ZnZr2N [#160] was studied in DFT-PBEsol (remark: without LO-TO splitting), where its highest zone-center phonon equals 537 cm-1.

Within PET-OMat-S (machine-learned potential), Cd6S3Se2Te [#157] is found to have a lowest optical phonon at the zone centre (negative if imaginary) of 36.73 cm⁻¹, a mean lattice thermal conductivity at 300 K of 4.870 W/(m K), a lattice thermal conductivity across the c axis at 300 K of 4.771 W/(m K), a lattice thermal conductivity along the c axis at 300 K of 5.066 W/(m K) and a mean lattice thermal conductivity at 300 K with a single isotope of each element of 4.951 W/(m K).

Within DFT (r2SCAN), RbHS [#63] (biaxial ε∥ = +1%, (001) plane) is found to have a static dielectric constant of 6.

Within MACE-MPA-0 (machine-learned potential), RbVCl3 [#194] (remark: not the ground state; without LO-TO splitting) is found to have a highest zone-center phonon of 256 cm-1.

Al4Se3S3 [P1] was studied in hybrid DFT (HSE06), where its volume equals 24 Å³/atom.

Mg3NP [Pm-3m] was studied in GAM, where its theoretical band gap equals 1.4 eV.

Within PET-MAD-S 1.6 (machine-learned potential), WMoO6 [R3m] (+1% uniaxial strain along [0001]) is found to have a volume of 14 Å³/atom.

AgAl4 [#139] was studied in PET-OMat-S (machine-learned potential), where its volume equals 17 Å³/atom.

Within DFT (r2SCAN), SnGeO4 [Cmmm] (-1.5% biaxial strain in the (001) plane) is found to have an energy relative to the unstrained cell of 6.387 meV/atom and a mean in-plane stress, positive in tension of -5.898 GPa.

Within DFT-PBEsol, CdO [F-43m] (at 12 GPa) is found to have a volume of 15 Å³/atom. Experiment gives CdO (Fm-3m) at ambient pressure a volume of 12.94 Å³/atom (diffraction).

Within r2SCAN+SOC, RuGe [#191] is found to have a density of states within about 0.2 eV of the Fermi level of 1.073 states/eV per atom.

Within hybrid DFT (HSE06), Sr2Ag2SeTeF2 [#99] is found to have a formation energy of -2.1 eV/atom.

Au6Bi3Te2Se [#8] was studied in hybrid DFT (HSE06) (remark: doubtful: it includes the strain energy of another functional's geometry), where its formation energy equals 0.0 eV/atom.

Within DFT (r2SCAN), Y2TiInN [P4/mmm] (on the lattice of Y2HfInN) is found to have a mean distance to the nearest neighbour of 2.506 Å and a mean distance from the Ti site to its 2 nearest neighbours of 2.205 Å.

Within DFT (r2SCAN), Ti6PdPt [#200] (+2.25% (110) biaxial strain, out-of-plane dimension fixed) is found to have a lowest optical phonon at the zone centre (negative if imaginary) of 114.0 cm⁻¹.

CoPtCu10 [#12] (under 1.5 GPa pressure) was studied in DFT (r2SCAN), where its lattice constant a equals 7.301 Å, its lattice constant b equals 7.220 Å, its lattice constant c equals 5.657 Å, its density equals 10.46 g/cm³, its mean distance to the nearest neighbour equals 2.515 Å and its shortest distance from Pt to its first shell of neighbours equals 2.567 Å.